Ta$_{4}$CN$_{3}$ (R$\bar{3}$m, #166), pressure: 7.5 GPa by CHGNet 0.3.0 (machine-learned potential) → V/N 10.7 Å³/atom
Al$_{2}$IrLi (Fm$\bar{3}$m, #225) by DFT-PBEsol → V/N 13.4 Å³/atom; vs measured: volume 13.54 Å³/atom (diffraction)
V$_{3}$Al$_{3}$N$_{8}$ (P$\bar{6}$, #174) by PET-OMat-S (machine-learned potential) → V/N 12.6 Å³/atom
Co$_{2}$LiS$_{2}$O$_{2}$ (Cm, #8) by PET-OMat-S (machine-learned potential) → V/N 12.4 Å³/atom
Pb3Si5 (C222) by DFT (LDA) → V/N 20.6 Å³/atom
Li3In (Fm-3m) by MACE-MPA-0 (machine-learned potential) → V/N 18.8 Å³/atom
B1 AlN by RPBE → V/N 8.5 Å³/atom; vs measured: AlN (P63mc): volume 10.43 Å³/atom (diffraction)
PdPtTe$_{2}$S$_{2}$ (Pm, #6) by rev-vdW-DF2 → V/N 20.7 Å³/atom